First-principles data

When a (100) slab of Pd₂HgCoO₄ [C2/m] (17.7 Å thick) is calculated with LDA, the surface energy is 2.08 J m-2. When In₂GaAs₃ [I4̄m2] is calculated with PBEsol, the lattice parameter a is 4.204 angstrom and the cell length c is 17.88 angstrom. When MgCdZn₂O₄ [P3m1] is calculated with MACE-MPA-0 (machine-learned potential), the volume per atom is 13.4 Å³/atom. We ran r2SCAN on the Y(La) defect (site 2 of 2) in cubic lanthana (site fraction 1/16) and found that its lattice parameter a is 11.33 angstrom, its mean dopant-site bond length (CN = 6) is 2.326 angstrom and its relative change in volume per atom is -1.242 %. We ran HSE06 on the S(P) defect (site 1 of 3) in Al₄P₃Sb [R3m] (site fraction 1/12) and found that its max. atomic spin moment m_s is 0.037 μ_B. When a neutral Y vacancy (site 1 of 2) in Y2ScInN4 [R3m] (32-atom cell) is calculated with PBEsol, the average outward displacement of the defect's nearest neighbors is 0.157 angstrom and the maximum host-atom displacement Δr_max is 0.165 angstrom. When the Sb(Si) defect (12-fold site) in C49 titanium disilicide (12.5% Sb substitution) is calculated with r2SCAN, the density of states within about 0.4 eV of the Fermi energy is 0.413 states/eV per atom. Measurements on YAs (Fm-3m) find a formation enthalpy of -324 kJ/mol (298 K, thermochemical tables). We ran PBEsol on rock-salt yttrium arsenide [Fm3̄m] and found that its enthalpy of formation is -1.59 eV per atom. We ran r²SCAN+rVV10 on Hf₂Ti₂NbC₃N₂ [Imm2] (remark: doubtful: it includes the strain energy of another functional's geometry) and found that its Hf₂Ti₂NbN₅–Hf₂Ti₂NbC₅ mixing energy (Imm2 endmembers as reference) is -49.34 meV/atom. When a neutral Sn vacancy (site 1 of 2) in HfSn3O8 [C222] (36-atom cell) is calculated with r2SCAN, the total spin magnetic moment of the cell is 4 μ_B and the max. atomic spin moment m_s is 0.758 μ_B. When a freestanding sheet of Bi₃Sb₂AsSe₃Te₆ is calculated with HSEsol, the calculated VBM–CBM gap is 1.02 eV. When a (001) slab of Ni₃Sn₂Bi₂ [C2/m] (15.6 Å thick) is calculated with PBEsol, the mean nearest-neighbour distance is 2.587 angstrom, the film thickness (nucleus to nucleus) is 13.91 angstrom and the shortest interatomic distance is 2.434 angstrom. We ran r2SCAN on HfWO₄ [Cmmm] and found that its volume per atom is 11.9 Å³/atom. We ran PBE on a (010) slab of TiTaNbMo₃ [Cmm2] (9.1 Å thick) and found that its density of states within about 0.2 eV of the Fermi energy is 1.006 states/eV per atom. As measured, bulk ZnS0.5Te0.5 (alloy) has a band gap of 2.36 eV. When a (112̄0) slab of Zn₂STe [P3m1] (6.1 Å thick) is calculated with PBEsol, the calculated VBM–CBM gap is 2.10 eV. We ran LDA on a (0001) slab of Mn₃Ga [P6₃/mmc] (4.0 Å thick) and found that its total magnetic moment per atom is 0.19 μ_B/atom.